Simulation summary

Formula, Space group, experiment, Functional, V/N [Å3/atom]
cubic MnNi7 intermetallic, #225, -, r²SCAN, 10.8
monoclinic TbGaSn2O7 (terbium gallium tin oxide), #14, -, r2SCAN+rVV10, 13.1
rhombohedral Sc6WO12 (scandium tungsten oxide), #148, volume = 11.66 Å³/atom (diffraction), HSE, 11.3
monoclinic MnCr2Se4 (manganese chromium selenide), #12, -, r²SCAN, 20.5